Formula	Symmetry	System	experiment	Method	Remark	Result
PF3	Ama2	at 1.5 GPa	-	rVV10	-	volume 14.9 Å³ per atom
CaCu2Sn	P4/mmm	-	-	LDA	-	formation energy -0.09 eV per atom
ordered GaSb0.5As0.5	#8	-	-	PBEsol	-	volume 25.7 Å³ per atom
Pt-Ni compound PtNi	#166	-	Ni0.5Pt0.5 (alloy, Fm-3m): ordered moment = 0.28 μB (for Ni, magnetic diffuse neutron scattering)	LDA (VWN)	-	density of states within about 0.2 eV of the Fermi level 1.593 states/eV per atom; mean Fermi velocity 3.208 10⁵ m/s; spin polarisation near the Fermi level -63.83 %; largest spin moment on one atom 0.786 μB
AlTiTa	P4/nmm	-	-	PBEsol	without LO-TO splitting	highest zone-center phonon 302 cm⁻¹
Mg-Sc-Zn-Cu compound Mg4Sc4ZnCu	#65	-	-	PBEsol	-	formation energy -0.14 eV per atom
hafnium zirconium platinum selenide (HfZrPtSe6)	#156	+0.5% isotropic strain within the (0001) plane	-	r2SCAN+rVV10	-	lowest optical phonon at the zone centre (negative if imaginary) 19.93 cm⁻¹
Hg3Zn3Se4Te2	Cm	at 2 GPa	-	PBEsol	without LO-TO splitting	highest zone-center phonon 221 cm⁻¹
Mn-Mo-Al compound MnMoAl	#129	-	-	PBEsol	-	lowest optical phonon at the zone centre (negative if imaginary) 131.3 cm⁻¹
Se1 Sn3 Sr1 Te3	#38	-	-	HSE06	-	electron effective mass 0.11 electron masses
ordered InP0.8As0.2	#119	-	-	AM05	doubtful: it includes the strain energy of another functional's geometry	formation energy -0.21 eV per atom
Cs2SeI4	I4/mmm	+1.5% biaxial strain in the (001) plane	-	r2SCAN+D4	-	static dielectric constant 6.8